DFT results

ordered MoSSe0.5Te0.5 in Cm was studied in SG4, where its calculated Eg equals 0.63 eV.

zircon-type ZrSiO4 was studied in HSE06, where its calculated Eg equals 6.47 eV. When it is measured, the band gap is 7.1 eV (estimate from synchrotron-excited luminescence spectra).

Within r²SCAN, MgZnO2 in P-3m1 is found to have a mean phonon thermal conductivity κph at a temperature of 300 K of 7.399 W/m·K, a lattice thermal conductivity perpendicular to the c axis at room temperature of 8.858 W/m·K, a lattice thermal conductivity parallel to c (300 K) of 4.482 W/m·K and an average κL at room temperature (isotopically pure) of 7.567 W/m·K.

Within GGA-PBEsol, ordered Hf0.5Zr0.5GeO4 in Cm (20 GPa) (remark: without LO-TO splitting) is found to have a highest Γ-point phonon frequency of 872 cm-1.